Simulation summary

- KSb (P2_1/c), on the r2SCAN+rVV10 structure: an optimally tuned hybrid with spin-orbit coupling calculated bandgap energy 1.4 eV; vs measured: band gap = 0.9 eV
- tetragonal Nb5Ge3: MS2 mean atomic volume 16 A^3/atom
- beta-tungsten oxide (W10O29): r²SCANh local spin moment on W 0.00 μ_B
- Fe2P-type Pd2Ge: PET-OMATPES (a learned potential that was trained on r²SCAN), at its own relaxed structure and not DFT's mean atomic volume 15 A^3/atom
- spinel germanium(IV) nitride: SCAN calculated minimum direct energy gap 2.55 eV
- CoCO3 (cobalt(II) carbonate) (R-3c): optB88-vdW calculated bandgap energy 0.5 eV
- zabuyelite (Li2CO3) (C2/c): revPBE+D3 high-frequency dielectric constant 2.41
- β-Ga2O3 (C2/m): SCAN K0 185 GPa; vs measured: bulk modulus = 202 GPa (β)
- AlB2-type titanium diboride (P6/mmm): vdW-DF2 shear modulus (isotropic average) 229 GPa, isotropic Young's modulus 517 GPa, aggregate Poisson's ratio 0.128, elastic tensor component C11 598 GPa, elastic tensor component C12 67.6 GPa, elastic tensor component C13 95.4 GPa; vs measured: shear modulus = 263 GPa (isotropic average), Young's modulus = 530 GPa (hexagonal), Poisson's ratio = 0.11 (298 K), C11 = 671 GPa (hexagonal), C12 = 49 GPa (by resonant ultrasound spectroscopy, on a single crystal), C13 = 98.4 GPa (single crystal, 300 K, rectangular parallelepiped resonance)
- perovskite KZnF3 (Pm-3m): HSE06+D3 calculated bandgap energy 6.4 eV
- alpha-terbium metal: BEEF-vdW elastic tensor component C33 84.1 GPa, elastic tensor component C44 22.7 GPa, elastic tensor component C66 23.7 GPa; vs measured: C33 = 73.3 GPa (295 K, measured values compiled by Hearmon), C44 = 21.4 GPa (α, hcp, single crystal, 300 K, adiabatic)
- Zn2MoO4(SeO3) (P2_1): PBEsol formation enthalpy -1.5 eV atom⁻¹
- perovskite YTiO3 (Pnma): PBE0 net spin moment 0.2 μB per atom; vs measured: saturation moment per atom = 0.16 μB (orthorhombic GdFeO3-type perovskite, single crystal, magnetometry)
- K2Ca(CO3)2 (R-3m): B3LYP length of lattice vector a 5.412 Å, cell length c 18.664 Å; vs measured: a = 5.38, c = 18.12 Å (bütschliite)
- C14 TiMn2: revPBE length of lattice vector a 4.759 Å, cell length c 7.875 Å; vs measured: a = 4.832, c = 7.93 Å (C14)
- K4Nb6O17 (Pna21): rev-vdW-DF2 formation enthalpy -2.7 eV atom⁻¹
- NbCo3 (P6_3mc): revPBE+D3 length of lattice vector a 4.643 Å, cell length c 15.199 Å
- Rb3Sb2Br9 (P-3m1), on the r2SCAN+rVV10 structure: CAM-B3LYP calculated bandgap energy 4.7 eV; vs measured: optical gap = 2.48 eV
- chalcopyrite copper gallium selenide: r²SCANh formation enthalpy -0.6 eV atom⁻¹; vs measured: formation enthalpy = -316.6 kJ/mol
- Li2ZrF6 (lithium hexafluorozirconate) (P-31m): LAK mean atomic volume 11 A^3/atom; vs measured: volume = 11.09 Å³/atom (diffraction)
- inverse spinel magnesium ferrite (Imma): HSEsol (remark: the highest of several in any direction) LO(Γ) frequency 751 cm⁻¹
- Mo2BC (Cmcm): vdW-DF-cx length of lattice vector a 3.086 Å, b lattice parameter 17.399 Å, cell length c 3.059 Å
- Ba2YInSe5 (Cmc2_1): HSEsol formation enthalpy -1.9 eV atom⁻¹
- TiAu2 (I4/mmm): MS2 local spin moment on Ti 0.52 μ_B